First-principles data

HfTiC2 in No. 160, boron substituting for carbon (site 7 of 8), dopant: B, 4.17% by r2SCAN -> lattice constant a 3.186 angstrom, lattice parameter c 62.15 angstrom, average distance from the dopant site to its 6 nearest neighbors 2.298 angstrom, change in cell volume per atom 0.437 %
cubic barium zirconate in No. 221 by LDA -> volume per atom 14.3 Å3/atom [experiment: volume 14.73 Å³/atom (diffraction)]